Computed values

Within SevenNet-l3i5 (machine-learned potential), NiCo$_3$GeSi$_3$ (space group R3, #146) is found to have a bulk modulus of 204 GPa.
Within PET-OMAD-S (machine-learned potential), hydrophilite (CaCl$_2$) is found to have a bulk modulus of 35 GPa.
AlInO$_3$ (space group R-3c, #167) was studied in PBE, where its bulk modulus equals 180 GPa.
Within revPBE, Al$_2$Pt (space group P4/mmm, #123) is found to have a bulk modulus of 124 GPa.
Within EAM (force field), B2 CoAl (space group Pm-3m) is found to have a bulk modulus of 157 GPa. As measured, it has a bulk modulus of 162 GPa.
Within SevenNet-l3i5+D3(BJ) (machine-learned potential), AlIn$_3$P$_2$Sb$_2$ (space group R3m, #160) is found to have a bulk modulus of 52 GPa.
Within MACE-MPA-0 (machine-learned potential), InFe$_4$Hf$_2$As (space group R-3m, #166) is found to have a bulk modulus of 133 GPa.
Pb2TeSe (space group P4/mmm) was studied in rev-vdW-DF2, where its bulk modulus equals 45 GPa.